Computed values

Crystal, Space group, System, Theory, Result, experimental value
magnesium aluminate spinel, -, uniaxial [111] strain of -1.5%, rigid-ion Morse (force field), atomic volume 9.3 Å³/atom, unstrained MgAl2O4 (Fd-3m): volume 9.42 Å³/atom (diffraction)
Ti6SeO5, P-62m, -, BEEF-vdW, energy relative to the composition-weighted average of TiO and TiSe in their P-6m2 forms 220.0 meV/atom, -
Si2SeS2, Cc, -, LDA, electron band mass 1.28 m₀, -
La4NiAl3, Pmm2, fixed La4NiGa3 cell, r²SCAN, electronic density of states near the Fermi level (within about 0.2 eV) 0.914 states/eV per atom, -